ilmenite-type MnSnO3 by DFT-PBEsol (remark: not the ground state) => cell volume per atom 12 Å3/atom [lab value: volume = 12.02 Å³/atom (diffraction)]
beta-tridymite SiO2 [P6_3/mmc, #194] by AM05 (remark: doubtful) => harmonic mean of the directional hole effective masses 1.416 mₑ
hexagonal InGaS2 [P-6m2, #187] by PET-OMat-S+D3(BJ) (machine-learned potential) => cell volume per atom 24 Å3/atom
NaFeN [P63mc], +1% biaxial strain in the (10-10) plane by DFT-PBE => lowest zone-center optical phonon frequency (negative if imaginary) 49.64 1/cm
Ga2AlNAs2 [I-4m2] by PET-MAD-S 1.6 (machine-learned potential) => cell volume per atom 18 Å3/atom
monoclinic ZrTi6N7 [C2/m, #12], +0.8% (001) biaxial strain by DFT-r2SCAN => lattice constant a 13.38 Å, unit cell dimension b 3.058 Å, unit-cell edge length c 7.424 Å, density 5.631 g/cm3, mean distance to the closest neighbouring atom 2.113 Å, shortest bond length from Ti to its first coordination sphere 2.069 Å
ScTaNO [P-6m2] by TPSS => DOS near E_F (about ±0.2 eV) 0.524 states/eV per atom
orthorhombic IrAg3 [Cmmm, #65], pressure: 4 GPa by DFT-PBEsol => cell volume per atom 16 Å3/atom